{"formula": "CdHgSTe", "sg": "P3m1", "xc": "PBEsol", "lattice parameter along the a axis [angstrom]": 4.355, "length of lattice vector c [angstrom]": 7.168, "mass density [g/cc]": 6.667, "average nearest-neighbor distance [angstrom]": 2.614, "minimum distance from Te to its nearest neighbors [angstrom]": 2.764, "distance from tellurium to the furthest atom in its first coordination sphere [angstrom]": 2.817}
{"formula": "Ag2CO3", "sg": "P21/m", "xc": "PBE", "lattice parameter along the a axis [angstrom]": 3.351, "lattice parameter b [angstrom]": 9.747, "length of lattice vector c [angstrom]": 5.061, "mass density [g/cc]": 5.595, "average nearest-neighbor distance [angstrom]": 1.604, "∠(a, c) of the conventional cell [deg]": 98.00, "observed": "a = 4.852, b = 9.553, c = 3.255 Å (diffraction structure refinement, on the paper's own axes), density 6.077 g/cm³ (given as specific gravity)"}
{"formula": "SbGa2P2As", "sg": "Imm2", "case": "-1% biaxial strain in the (100) plane", "xc": "PBE", "lattice parameter along the a axis [angstrom]": 3.937, "lattice parameter b [angstrom]": 13.97, "length of lattice vector c [angstrom]": 5.117, "mass density [g/cc]": 4.698, "average nearest-neighbor distance [angstrom]": 2.455, "minimum distance from P to its nearest neighbors [angstrom]": 2.348}
{"formula": "RbK2V3O8", "sg": "P-3m1", "xc": "PBE+U", "lattice parameter along the a axis [angstrom]": 5.771, "length of lattice vector c [angstrom]": 7.666}
{"formula": "Ba2LaCu3O7", "sg": "Pmmm", "case": "+2% biaxial strain in the (001) plane", "xc": "r2SCAN", "lattice parameter along the a axis [angstrom]": 3.959, "lattice parameter b [angstrom]": 4.004, "length of lattice vector c [angstrom]": 11.58, "mass density [g/cc]": 6.481, "average nearest-neighbor distance [angstrom]": 2.133, "minimum distance from La to its nearest neighbors [angstrom]": 2.514, "observed": "Ba2LaCu3O7 (Pmmm): a = 3.897, b = 3.934, c = 11.791 Å (X-ray powder diffraction, on the paper's own axes)"}
{"formula": "Sr2NiMoO6", "sg": "I4/m", "xc": "PBE+U", "lattice parameter along the a axis [angstrom]": 5.595, "length of lattice vector c [angstrom]": 8.024, "observed": "a = 5.547, c = 7.897 Å (295 K, neutron powder diffraction)"}
{"formula": "PbGa4Te7", "sg": "P-3m1", "case": "-1.5% biaxial strain in the (0001) plane", "xc": "PBE+D3(BJ)", "lattice parameter along the a axis [angstrom]": 4.068, "length of lattice vector c [angstrom]": 22.26, "mass density [g/cc]": 7.180, "average nearest-neighbor distance [angstrom]": 2.838, "minimum distance from Te to its nearest neighbors [angstrom]": 2.752, "distance from tellurium to the furthest atom in its first coordination sphere [angstrom]": 3.183}
{"formula": "PbTiO4", "sg": "Cmmm", "case": "-1.2% biaxial strain in the (001) plane", "xc": "LDA", "lattice parameter along the a axis [angstrom]": 6.658, "lattice parameter b [angstrom]": 6.681, "length of lattice vector c [angstrom]": 3.160, "mass density [g/cc]": 7.539, "average nearest-neighbor distance [angstrom]": 1.970, "minimum distance from Ti to its nearest neighbors [angstrom]": 1.913}
{"formula": "Fe6SnGe2Si3", "sg": "P3m1", "case": "+2.4% uniaxial strain along [0001]", "xc": "PBEsol", "lattice parameter along the a axis [angstrom]": 4.959, "length of lattice vector c [angstrom]": 7.738, "mass density [g/cc]": 6.886, "average nearest-neighbor distance [angstrom]": 2.404, "minimum distance from Fe to its nearest neighbors [angstrom]": 2.376, "distance from iron to the furthest atom in its first coordination sphere [angstrom]": 2.497}
{"formula": "Ge2CO6", "sg": "C2", "case": "-1.6% biaxial strain in the (001) plane", "xc": "PBEsol", "lattice parameter along the a axis [angstrom]": 7.567, "lattice parameter b [angstrom]": 4.861, "length of lattice vector c [angstrom]": 5.347, "mass density [g/cc]": 4.277, "average nearest-neighbor distance [angstrom]": 1.547, "minimum distance from C to its nearest neighbors [angstrom]": 1.393}
{"formula": "RuIrAgCu", "sg": "P3m1", "xc": "PBE", "lattice parameter along the a axis [angstrom]": 2.740, "length of lattice vector c [angstrom]": 8.996, "mass density [g/cc]": 13.20, "average nearest-neighbor distance [angstrom]": 2.660}
{"formula": "BiSb", "sg": "R3m", "xc": "LDA", "lattice parameter along the a axis [angstrom]": 4.410, "length of lattice vector c [angstrom]": 11.27, "mass density [g/cc]": 8.683, "average nearest-neighbor distance [angstrom]": 2.989, "smallest separation between any bismuth atom and another atom [angstrom]": 2.989, "observed": "BiSb (R-3m): density 8.392 g/cm³ (284.15 K, specific gravity of Bi-Sb alloy)"}
{"formula": "TaWMo2Si8", "sg": "I-4m2", "case": "+1% biaxial strain in the (001) plane", "xc": "PBE", "lattice parameter along the a axis [angstrom]": 4.622, "length of lattice vector c [angstrom]": 15.86, "mass density [g/cc]": 7.657, "average nearest-neighbor distance [angstrom]": 2.633, "minimum distance from Mo to its nearest neighbors [angstrom]": 2.638, "distance from molybdenum to the furthest atom in its first coordination sphere [angstrom]": 2.665}
{"formula": "Cs2SiSe3", "sg": "C2/m", "xc": "PBEsol", "lattice parameter along the a axis [angstrom]": 14.12, "lattice parameter b [angstrom]": 7.310, "length of lattice vector c [angstrom]": 10.25, "mass density [g/cc]": 4.064, "average nearest-neighbor distance [angstrom]": 2.691, "∠(a, c) of the conventional cell [deg]": 124.9}
{"formula": "Co3CdN", "sg": "Pm-3m", "xc": "PBEsol", "lattice parameter along the a axis [angstrom]": 3.787, "mass density [g/cc]": 9.269, "average nearest-neighbor distance [angstrom]": 2.051, "observed": "a = 3.842 Å (diffraction)"}
{"formula": "Co4Ni3Cu", "sg": "Pmmm", "case": "+3% uniaxial strain along [010]", "xc": "LDA", "lattice parameter along the a axis [angstrom]": 3.367, "lattice parameter b [angstrom]": 3.618, "length of lattice vector c [angstrom]": 6.739, "mass density [g/cc]": 9.616, "average nearest-neighbor distance [angstrom]": 2.374, "minimum distance from Co to its nearest neighbors [angstrom]": 2.372}
{"formula": "Ca2Ge", "sg": "P63/mmc", "case": "at 2 GPa", "xc": "PBEsol", "lattice parameter along the a axis [angstrom]": 5.015, "length of lattice vector c [angstrom]": 6.771, "mass density [g/cc]": 3.441, "average nearest-neighbor distance [angstrom]": 3.048, "minimum distance from Ca to its nearest neighbors [angstrom]": 2.895, "distance from calcium to the furthest atom in its first coordination sphere [angstrom]": 3.386}
{"formula": "AlB2N2P", "sg": "Imm2", "case": "-1.2% biaxial strain in the (001) plane", "xc": "PBEsol", "lattice parameter along the a axis [angstrom]": 2.527, "lattice parameter b [angstrom]": 4.167, "length of lattice vector c [angstrom]": 14.60, "mass density [g/cc]": 2.324, "average nearest-neighbor distance [angstrom]": 1.594, "minimum distance from Al to its nearest neighbors [angstrom]": 1.860}
{"formula": "SnSiGe2", "sg": "P-4m2", "xc": "PBE", "lattice parameter along the a axis [angstrom]": 4.162, "length of lattice vector c [angstrom]": 5.935, "mass density [g/cc]": 4.718, "average nearest-neighbor distance [angstrom]": 2.517}
{"formula": "HfZr2Nb2N5", "sg": "Cm", "case": "+1.5% uniaxial strain along [010]", "xc": "PBEsol", "lattice parameter along the a axis [angstrom]": 10.43, "lattice parameter b [angstrom]": 3.203, "length of lattice vector c [angstrom]": 7.754, "mass density [g/cc]": 9.081, "average nearest-neighbor distance [angstrom]": 2.191, "minimum distance from Hf to its nearest neighbors [angstrom]": 2.158}
{"formula": "SnSi3", "sg": "Pmn21", "xc": "r2SCAN", "lattice parameter along the a axis [angstrom]": 4.037, "lattice parameter b [angstrom]": 8.098, "length of lattice vector c [angstrom]": 5.713, "mass density [g/cc]": 3.609, "average nearest-neighbor distance [angstrom]": 2.404, "minimum distance from Si to its nearest neighbors [angstrom]": 2.347}
{"formula": "RbSnClI2", "sg": "P4/mmm", "case": "at 4 GPa", "xc": "PBE", "lattice parameter along the a axis [angstrom]": 5.948, "length of lattice vector c [angstrom]": 5.263, "mass density [g/cc]": 4.400, "average nearest-neighbor distance [angstrom]": 3.036, "mean bond length between the Rb site and its 12 nearest neighbours [angstrom]": 4.049}
{"formula": "WMoN2", "sg": "Pmm2", "xc": "r2SCAN", "lattice parameter along the a axis [angstrom]": 2.859, "lattice parameter b [angstrom]": 2.874, "length of lattice vector c [angstrom]": 4.964, "mass density [g/cc]": 12.53, "average nearest-neighbor distance [angstrom]": 2.170, "minimum distance from W to its nearest neighbors [angstrom]": 2.152}
{"formula": "ScGaS2Se", "sg": "P2/m", "xc": "PBEsol", "lattice parameter along the a axis [angstrom]": 3.920, "lattice parameter b [angstrom]": 3.501, "length of lattice vector c [angstrom]": 7.967, "mass density [g/cc]": 3.965, "average nearest-neighbor distance [angstrom]": 2.453, "∠(a, c) of the conventional cell [deg]": 99.07}